DFT results

Na2HfTeO6 [R-3] / GGA-PBEsol / wavenumber of the lowest-lying optical phonon at the Brillouin zone centre (negative if imaginary) 79.88 cm^-1 / direction-averaged optical dielectric constant 4.076 / orientationally averaged refractive index in the long-wavelength limit 2.019 / birefringence n_∥ − n_⊥ relative to the optic axis 0.009
InB₂AlN₄ [I-4, tetragonal] / r2SCAN meta-GGA / computed band gap E_g 3.58 eV
TaTi₄CN₄ [P3m1, trigonal] / r2SCAN meta-GGA / electronic density of states near the Fermi level (within about 0.2 eV) 0.332 states/eV per atom / spin polarization near E_F 30.72 % / highest spin magnetic moment among all atomic sites 0.591 μB
LiAcPH [P4/nmm] / SevenNet-0 (machine-learned potential) (remark: without LO-TO splitting) / highest phonon wavenumber at q = 0 (without LO–TO splitting) 912 cm^-1
B82-Zr₂Al / DFT-LDA / E_form -0.38 eV/atom
B₂PAs [P-4m2, tetragonal], +1.5% (100) biaxial strain, out-of-plane dimension fixed / r2SCAN meta-GGA (remark: without LO-TO splitting) / highest phonon wavenumber at q = 0 (without LO–TO splitting) 747 cm^-1
antiperovskite Mg₃NBi / TM / electron effective mass m* 0.20 m0
Ti₂ZrZn₃ [P4/mmm, tetragonal], fixed Ti₂NbZn₃ cell / r2SCAN+SOC / computed band gap E_g 0.00 eV
Ca2O2Cl3 [C2/m], -3% uniaxial strain along [100] / r2SCAN meta-GGA (remark: doubtful: two programs disagree under PBEsol) / unit-cell edge length c 6.189 Å / shortest bond length from O to its first coordination sphere 1.343 Å / longest center-to-vertex distance in the O coordination polyhedron 1.343 Å
AgCuIn4 [P4/mmm] / GGA-PBEsol / electronic density of states near the Fermi level (within about 0.4 eV) 0.352 states/eV per atom
Mg₃CdCu₂ [P4/mmm, tetragonal] / r2SCAN meta-GGA / electronic density of states near the Fermi level (within about 0.2 eV) 0.271 states/eV per atom / Drude ħω_p (rms average over x, y and z) 8.249 eV / unscreened plasma energy in the basal plane 8.232 eV / c-axis Drude plasma frequency 8.285 eV / ⟨ρλ⟩ (orientational average) 9.381 10⁻¹⁶ Ω m² / bulk resistivity × MFP, basal plane 9.427 10⁻¹⁶ Ω m²
Mg₂CdZnTe₄ [P-4m2, tetragonal] / HSE06 hybrid DFT / computed smallest valence-to-conduction band gap at the same k-point 2.390 eV
Ta₂B [R3m, rhombohedral] / r2SCAN meta-GGA / E_form -0.32 eV/atom
Cu5In [P-62m] / GGA-PBEsol / volume per atom 12.8 Å³/atom
HfTiGe2 [R-3m] / optB88-vdW / E_form -0.54 eV/atom
V₆GeAs [Pm-3, cubic] / r2SCAN meta-GGA / electrical resistivity at 300 K 90.6 micro-ohm cm
Cs₂Se [Fm-3m, cubic] / GGA-PBEsol / volume per atom 47.7 Å³/atom
TiCoNi [Imma] / TM (remark: doubtful: it includes the strain energy of another functional's geometry) / E_mix (ref. TiCo₂ and TiNi₂, both Fd-3m) 11.44 meV per atom
InAl3N2As2 [Cm] / MACE-MPA-0 (machine-learned potential) / E_form -0.50 eV/atom
AgCuCdSnTe₄ [I-4, tetragonal], fixed AgCuZnSnTe₄ cell / r2SCAN meta-GGA / wavenumber of the lowest-lying optical phonon at the Brillouin zone centre (negative if imaginary) 26.45 cm^-1
SrIn₂SnO₆ [R3, rhombohedral] / SevenNet-l3i5 (machine-learned potential) / E_form -1.85 eV/atom
NbIn₃ [Fmmm, orthorhombic] / GGA-PBEsol / electronic density of states near the Fermi level (within about 0.4 eV) 0.304 states/eV per atom / maximum phonon frequency at Γ (simulation cell) 192.1 cm^-1
W₂IrPt [Cmmm, orthorhombic] / rSCAN (remark: doubtful: it includes the strain energy of another functional's geometry) / E_form -0.22 eV/atom
zinc-blende GaAs [F-43m, cubic], uniaxial strain ε = +2.4% along [111] / PET-OMat-S+D3(BJ) (machine-learned potential) / volume per atom 23.3 Å³/atom [measured: unstrained GaAs (F-43m): volume 22.59 Å³/atom (diffraction)]